intermetallic NdPd2Pb2 (space group No. 139); PBEsol+SOC (remark: not the ground state; doubtful: the cells may be in different spin or electronic states, so their differences needn't come from the stated change); N(E) within ~0.2 eV of EF 3.070 states/eV per atom; max. abs. orbital moment on a single atom 4.486 μ_B
intermetallic RhPtAl2 (space group No. 225); HSE12s; calculated band gap Eg 0.00 eV
CuBiO2 (space group Immm); r²SCAN; density ρ 7.649 g/cm³; mean nearest-neighbour distance 1.916 Å; unit-cell parameter a 3.991 Å; unit cell dimension b 5.921 Å; cell length c 11.19 Å; shortest Bi–X distance (X any atom) 2.192 Å
magnesium mercury zinc selenide MgHg2ZnSe4 (space group No. 42); r²SCAN; calculated band gap Eg 0.75 eV
CGe11Si2 (space group No. 160); SOGGA; N(E) within ~0.4 eV of EF 0.076 states/eV per atom
tungsten antimonide WSb4 (space group No. 15); rMS-RPBEl; V/N 26.6 Å³ per atom
Si4Ge3Sn (space group Amm2), at 1 GPa; optB88-vdW; V/N 23.3 Å³ per atom
intermetallic Ti3Ni2Ga3 (space group No. 189); optB88-vdW (remark: doubtful: it includes the strain energy of another functional's geometry); ΔHf -0.48 eV atom⁻¹
intermetallic NbIrCuAl5 (space group No. 156); r²SCAN; density ρ 6.466 g/cm³; mean nearest-neighbour distance 2.518 Å; unit-cell parameter a 4.142 Å; cell length c 8.359 Å; average Nb-site bond length (14 nearest neighbors) 2.957 Å
Ti2AlC MAX phase (space group P63/mmc), +4.5% biaxial strain in the (10-10) plane, other dimensions held; optPBE-vdW; N(E) within ~0.2 eV of EF 0.377 states/eV per atom; E_strained − E_unstrained 53.19 meV atom⁻¹; average in-plane normal stress (+ tensile, − compressive) 12.07 GPa
magnesium iridium aluminum silicide Mg4Ir8Al3Si (space group No. 221); SevenNet-l3i5 (machine-learned potential); ΔHf -0.66 eV atom⁻¹
HfO2 (space group Pbcn); GW (G0W0@r2SCAN); calculated band gap Eg 6.78 eV [observed: HfO2 (phase not stated): band gap = 5.8 eV (approximate value)]
indium gallium aluminum antimonide In2GaAlSb4 (space group No. 38), +0.5% biaxial strain parallel to (001); GGA-PBEsol; E_strained − E_unstrained 0.321 meV atom⁻¹; average in-plane normal stress (+ tensile, − compressive) 0.335 GPa
C6H6BrN (space group No. 11), at p = 6 GPa; PET-OMAD-S+D3(BJ) (machine-learned potential); V/N 8.2 Å³ per atom [observed: C6H6BrN (P21/m) at ambient pressure: volume = 11.43 Å³/atom (120 K, diffraction)]
zirconium tungsten titanium telluride Zr2WTiTe8 (space group No. 12), -4.5% biaxial strain parallel to (100); r2SCAN+rVV10; unit-cell parameter a 14.03 Å; unit cell dimension b 7.293 Å; cell length c 6.296 Å; density ρ 7.397 g/cm³; mean nearest-neighbour distance 2.776 Å; shortest Zr–neighbor distance in the first coordination shell 2.828 Å
intermetallic MnFe2Co4Ni2 (space group No. 156), in the unit cell of MnFe2Co4Pd2; GGA-PBEsol (remark: doubtful); N(E) within ~0.2 eV of EF 1.366 states/eV per atom; spin polarization near EF -50.20 %; maximum spin magnetic moment on a single atom 2.657 μ_B